Y2Mo4O15 (space group P21/c) by r²SCAN => formation enthalpy -2.61 eV per atom
La3CuGeSe7 (space group P63, #173) by r2SCAN+D3 => formation enthalpy -1.65 eV per atom
SmPd2Al3 (space group P6/mmm, #191) by B3LYP => formation enthalpy -1.00 eV per atom
zinc-blende mercury telluride by optB86b-vdW => formation enthalpy -0.07 eV per atom [experimental value: formation enthalpy -33.9 kJ/mol, or -0.176 eV/atom (298 K)]
Gd2CuO4 (gadolinium cuprate) (space group I4/mmm, #139) by r2SCAN+U => formation enthalpy -2.95 eV per atom
rhombohedral nickel subsulfide by OFR2 => formation enthalpy -0.41 eV per atom [experimental value: formation enthalpy -47.5 kcal/mol (298 K, H2-H2S equilibrium)]
A15 vanadium-gallium by AM05 => formation enthalpy -0.21 eV per atom
eta-TiNi3 (space group P63/mmc) by PET-OMat (a learned potential that was trained on PBE), at its own relaxed structure and not DFT's => formation enthalpy -0.48 eV per atom [experimental value: formation enthalpy -140.16 kJ/mol (298 K)]
Sr3Cu2Sc2O5S2 (space group I4/mmm, #139) by vdW-DF-cx => formation enthalpy -2.56 eV per atom
GdPt (space group Pnma, #62) by GGA-PBE => formation enthalpy -1.22 eV per atom [experimental value: formation enthalpy -218.6 kJ/mol (powder, direct synthesis calorimetry)]
plattnerite (lead dioxide) by revPBE => formation enthalpy -0.65 eV per atom [experimental value: formation enthalpy -277.4 kJ/mol (tetragonal, 298 K)]
L12 Pd3Pb by AM05 => formation enthalpy -0.30 eV per atom [experimental value: formation enthalpy -118 kJ/mol (give or take 0.032, by direct synthesis calorimetry)]